Calculated properties

According to PBE+U, MnCoNi₄O₈ in F-43m has a unit-cell edge length a of 8.343 Å.
Experiment gives Sr2MgB2O6 (C2/m) a = 9.046, b = 5.158, c = 6.103 Å (single crystal, 113 K, single-crystal X-ray diffraction, on the paper's own axes). According to DFT-PBE, Sr₂MgB₂O₆ in C2/m (under biaxial strain of +1.5% in the (010) plane) has a unit-cell edge length a of 9.263 Å, a lattice parameter b of 5.160 Å, a c of 6.288 Å, a crystal density of 3.998 g/cm³, a nearest-neighbor distance averaged over all atoms of 1.682 Å and a shortest O–neighbor distance in the first coordination shell of 1.386 Å.